{"formula": "thallium(I) hexafluoroantimonate", "sg": "R3̄", "xc": "r2SCAN+rVV10", "magnetic moment per atom [μB per atom]": 0.00}
{"formula": "Ti₂PbO₆", "sg": "Pbcn", "xc": "r2SCANh", "remark": "without LO-TO splitting", "highest-frequency Γ mode without LO–TO splitting [cm^-1]": 842}
{"formula": "wolframite-type manganese tungsten oxide", "xc": "r2SCAN+U+rVV10", "formation enthalpy [eV per atom]": -2.26, "experimental value": "formation enthalpy = -315.52 kcal/mol (298 K, derived using literature thermochemical data, hydrogen reduction equilibrium)"}
{"formula": "CaMnTi2O6", "sg": "P42mc", "xc": "r2SCAN+U", "bulk modulus B [GPa]": 186}
{"formula": "spinel MgLu₂S₄", "xc": "r2SCAN0", "atomic volume [Å^3/atom]": 23.5, "experimental value": "volume = 23.44 Å³/atom (diffraction)"}
{"formula": "Nb₂SrRbO₆", "sg": "P4/mmm", "xc": "r2SCAN+rVV10", "elastic shear modulus [GPa]": 114, "Young's modulus [GPa]": 286}
{"formula": "SnHg₇", "sg": "P6̄m2", "xc": "r2SCAN+rVV10", "formation enthalpy [eV per atom]": 0.04}
{"formula": "ordered Mg₀.₅Zn₀.₅O", "sg": "R3̄m", "xc": "hybrid DFT (HSE06)", "calculated smallest direct gap [eV]": 4.83, "mass per unit volume [g cm⁻³]": 5.31, "energy above the lowest-energy combination of other phases [meV/atom]": 64, "experimental value": "Mg0.5Zn0.5O (alloy, P63mc): band gap = 4.5 eV (film)"}